Simulation summary

formula & symmetry & system & theory & computed band gap [eV] & measured \\
\hline
Sc2BiSbO8 & Immm & - & TPSS & 0.75 & - \\
SiC & P42/mnm & -3% uniaxial strain along [100], other dimensions held & r2SCAN+D4 & 2.42 & unstrained SiC (8-layer polytype, P63mc): band gap = 2.8 eV (optical) \\
MoCo & Pmma & - & HISS & 0.00 & - \\
Y₂ZrAg₃ & P-3m1 & - & BLYP & 0.00 & - \\
YRh2Sn & I4/mmm & - & HSE06 hybrid DFT & 0.00 & - \\
NiB & I41/amd & - & PBEsol+DMFT & 0.00 & NiB (Cmcm): band gap = 0 eV (metallic, no gap) \\
Rb2Pb2S3 & C2/m & - & r2SCAN+SOC & 1.33 & - \\
SnGe₅N₈ & F-43m & +1.6% biaxial strain in the (001) plane & HISS & 3.65 & - \\